First-principles data

hexagonal barium monosulfide (BaS) (P6₃/mmc, hexagonal)
functional: r2SCAN
cell volume per atom: 33 Å3/atom
experimental value: BaS (Fm-3m): volume = 32.58 Å³/atom (diffraction)

tetragonal MgTiN₂ (I4₁/amd, tetragonal)
functional: vdW-DF-cx
crystallographic density D_x: 4.31 g/cm³
energy above the convex hull of competing phases: 40 meV per atom
Fermi-level density of states: 0.02 per eV per atom

tetragonal Ga₄As₂O₉ (P-4n2, tetragonal)
functional: r2SCAN
formation enthalpy: -1.8 eV atom⁻¹

Y3Ru (Pnma)
functional: r2SCAN
cell volume per atom: 27 Å3/atom